First-principles data

We ran PBEsol energies in the five-frequency model on a dilute solid solution of thallium in copper held at 300 °C and −0.5 GPa (remark: positive pressure is hydrostatic tension) and found that its impurity diffusion activation energy is 1.80 eV.
We ran r2SCAN+rVV10 on orthorhombic LuSeF in Pmmn, #59 and found that its magnetization M is 0.0 μB per atom.
When the NV⁻ center in diamond (0.57% ¹³C) with Ge at both the cap and back sites under (+2, +2, −2)% strain is calculated with r2SCAN hyperfine tensors in a cluster-correlation expansion, the spin dephasing time T$_{2}$* is 3.17 µs and the spin-echo decoherence time T2 is 1.70 ms.
We ran r2SCAN+rVV10 on cubic In$_{2}$PdLi in Fm$\bar{3}$m, #225 and found that its V/N is 17 Å³/atom.
When SrSc2Se4 in Pnma (start: r²SCAN) is calculated with GW (G0W0@r2SCAN), the calculated band gap E$_{g}$ is 2.4 eV.
When Ag2ZnTiO4 in C2/m is calculated with r2SCAN+rVV10, the V/N is 12 Å³/atom.
In experiments on CuMnAs (tetragonal Cu2Sb type, P4/nmm), the ordered moment is 3.6 μB (film, for Mn, 300 K, neutron diffraction). When tetragonal CuMnAs in P4/nmm, #129 is calculated with r2SCAN meta-GGA, the maximum local magnetic moment is 3.97 μ_B, the volume magnetization μ$_{0M}$ is 0.00 T, the magnitude of the spin polarization at the Fermi level is 0.0 % and the energy by which FM order is favored over the best competing order is -155 meV per magnetic atom.
We ran r2SCAN meta-GGA on orthorhombic ThSF$_{2}$ in Pmmn, #59 and found that its crystal density is 7.71 g/cm^3, its formation energy with respect to competing phases is -25 meV atom⁻¹ and its cohesive energy is 6.33 eV atom⁻¹.
We ran r2SCAN meta-GGA on hibonite (Al$_{12}$CaO$_{19}$) and found that its energy of the self-trapped hole level above the valence band maximum is 1.89 eV and its self-trapped hole (STH) binding energy is 0.64 eV.
When tetragonal NiSmGe in I4$_{1}$md, #109 is calculated with r2SCAN meta-GGA, the crystal density is 7.99 g/cm^3 and the DOS at the Fermi level is 0.713 per eV per atom.
When orthorhombic SmSCl in Pmmn, #59 is calculated with vdW-DF-cx, the formation enthalpy is -2.3 eV atom⁻¹.
When Ca3TeO6 in P21/c is calculated with r2SCAN meta-GGA, the calculated band gap E$_{g}$ is 4.3 eV.
In the lab, Pt on GaP shows a Schottky barrier for electrons of 1.45 eV (300 K, n-type, highest reported value). We ran PBE on the Pt contact on (110)-oriented GaP and found that its Φ$_{Bn}$ is 1.50 eV, its separation work is 4.55 J/m2 and its S parameter for Fermi-level pinning is 0.042.
We ran rev-vdW-DF2 on rhombohedral HfNCl in R$\bar{3}$m, #166 and found that its V/N is 17 Å³/atom.
We ran r2SCAN+rVV10 on hexagonal GaZnY in P6$_{3}$/mmc, #194 and found that its V/N is 20 Å³/atom.
We ran vdW-DF3-opt2 on trigonal TlSbO$_{3}$ in P$\bar{3}$1c, #163 and found that its formation enthalpy is -1.3 eV atom⁻¹.
We ran r2SCAN meta-GGA on orthorhombic Ga$_{3}$Ni$_{2}$Eu in Cmcm, #63 and found that its V/N is 16 Å³/atom.
We ran HSE06 hybrid DFT on monoclinic PdNiO$_{4}$ in P2/c, #13 and found that its calculated minimum direct energy gap is 2.50 eV.
We ran r2SCAN meta-GGA on trigonal CaRa$_{2}$F$_{6}$ in P$\bar{3}$, #147 and found that its formation enthalpy is -4.1 eV atom⁻¹.
When Sc2Pt in P-62m is calculated with r2SCAN meta-GGA, the crystal density is 7.73 g/cm^3, the formation energy with respect to competing phases is 54 meV atom⁻¹, the cohesive energy is 5.56 eV atom⁻¹ and the DOS at the Fermi level is 1.06 per eV per atom.
We ran r2SCAN meta-GGA on tetragonal Sn$_{2}$InPtLa in P4/nmm, #129 and found that its formation enthalpy is -0.7 eV atom⁻¹.
When tetragonal Ni$_{2}$LaP$_{2}$ in I4/mmm, #139 is calculated with r2SCAN meta-GGA, the formation enthalpy is -1.1 eV atom⁻¹.
When GaP, doped with 10^19.8 cm⁻³ Be, grown at 800 °C with anion share 0.55 is calculated with r2SCAN (remark: in holes, at the solubility limit), the log10 doping limit (cm⁻³) is 19.84.
When tetragonal TiLaGe in I4/mmm, #139 is calculated with r2SCAN+rVV10, the V/N is 24 Å³/atom.